## LiRbTeO4 [I-4]
r²SCAN results
V_zz at the Rb nucleus: 0.20 ×10²¹ V/m²
asymmetry parameter of the electric field gradient at Rb: 0.00
Rb NQCC (absolute value): 0.658 MHz
max. NQR freq. (Rb): 0.329 MHz
V_zz at the Li nucleus: 0.098 ×10²¹ V/m²
asymmetry parameter of the electric field gradient at Li: 0.00

## C18H10CrO5 [P-1]
r2SCAN+rVV10 results
V_zz at the Cr nucleus: 2.79 ×10²¹ V/m²
asymmetry parameter of the electric field gradient at Cr: 0.05
Cr NQCC (absolute value): 10.1 MHz
max. NQR freq. (Cr): 5.06 MHz

## Pd5Mn4Mg [Pmmm]
r²SCAN results
V_zz at the Mg nucleus: 0.48 ×10²¹ V/m²
asymmetry parameter of the electric field gradient at Mg: 0.75
Mg NQCC (absolute value): 2.29 MHz
max. NQR freq. (Mg): 0.630 MHz

## ZrInFeS3 [Cmcm]
r²SCAN results
V_zz at the Fe nucleus: 3.30 ×10²¹ V/m²
asymmetry parameter of the electric field gradient at Fe: 0.41
V_zz at the In nucleus: -2.26 ×10²¹ V/m²
asymmetry parameter of the electric field gradient at In: 0.94
In NQCC (absolute value): 42.2 MHz
max. NQR freq. (In): 6.50 MHz

## Sc4GaC2Bi [P-6m2]
r²SCAN results
V_zz at the Bi nucleus: -82.1 ×10²¹ V/m²
asymmetry parameter of the electric field gradient at Bi: 0.00
Bi NQCC (absolute value): 838 MHz
max. NQR freq. (Bi): 140 MHz

## Pu2CuLiO8 [Cmmm]
r2SCAN+U results
V_zz at the Li nucleus: -0.23 ×10²¹ V/m²
asymmetry parameter of the electric field gradient at Li: 0.01
Li NQCC (absolute value): 0.220 MHz
max. NQR freq. (Li): 0.110 MHz
V_zz at the Cu nucleus: 13.5 ×10²¹ V/m²
asymmetry parameter of the electric field gradient at Cu: 0.33

## AlMgSi [P4/nmm]
r²SCAN results
V_zz at the Mg nucleus: -1.16 ×10²¹ V/m²
asymmetry parameter of the electric field gradient at Mg: 0.00
Mg NQCC (absolute value): 5.60 MHz
max. NQR freq. (Mg): 1.68 MHz
V_zz at the Al nucleus: -0.09 ×10²¹ V/m²
asymmetry parameter of the electric field gradient at Al: 0.00

## In [R-3m]
r²SCAN results
V_zz at the In nucleus: -11.1 ×10²¹ V/m²
asymmetry parameter of the electric field gradient at In: 0.00
In NQCC (absolute value): 208 MHz
max. NQR freq. (In): 34.6 MHz
experimental value: In (I4/mmm): quadrupole coupling 45.24 MHz (for In, for ¹¹⁵In, at 4.2 K, by nuclear quadrupole resonance, on a polycrystal)

## RaMnCO3F2 [P63/m]
r2SCAN+U results
V_zz at the F nucleus: 3.27 ×10²¹ V/m²
asymmetry parameter of the electric field gradient at F: 0.00

## K3Lu2As3 [P21/m]
r2SCAN+rVV10 results
V_zz at the Lu nucleus: -23.2 ×10²¹ V/m²
asymmetry parameter of the electric field gradient at Lu: 0.86
Lu NQCC (absolute value): 1954 MHz
max. NQR freq. (Lu): 385 MHz

## ScMg5S6 [C2/m]
r²SCAN results
V_zz at the Sc nucleus: 4.18 ×10²¹ V/m²
asymmetry parameter of the electric field gradient at Sc: 0.36
Sc NQCC (absolute value): 22.2 MHz
max. NQR freq. (Sc): 4.70 MHz

## CrSO4F [P-1]
r2SCAN+U results
V_zz at the S nucleus: -0.85 ×10²¹ V/m²
asymmetry parameter of the electric field gradient at S: 0.98
S NQCC (absolute value): 1.43 MHz
max. NQR freq. (S): 0.825 MHz
V_zz at the F nucleus: 12.6 ×10²¹ V/m²
asymmetry parameter of the electric field gradient at F: 0.35